Task: estimate the r²SCAN+D3(BJ) result for Cd5BeS3Se3 in P3m1, no. 156.
Answer: volume 24.9 Å³/atom

Task: estimate the HSE06+D3(BJ) result for MgSc2S4 in R-3m, no. 166 (+5.4% [11-20]/[1-100] shear strain).
Answer: calculated band gap 2.61 eV
Experimentally, unstrained MgSc2S4 (Fd-3m) has a band gap of 3.0 eV (powder, 300 K, optical).

Q: What does DFT (PBEsol) give for La3Ga5SnO14 in P321?
A: The mean electron mass is 0.40 m_e.

Q: What does GAM give for C10H10Br4 in P21/c, no. 14 (at p = 2 GPa)?
A: The calculated smallest direct gap is 2.798 eV.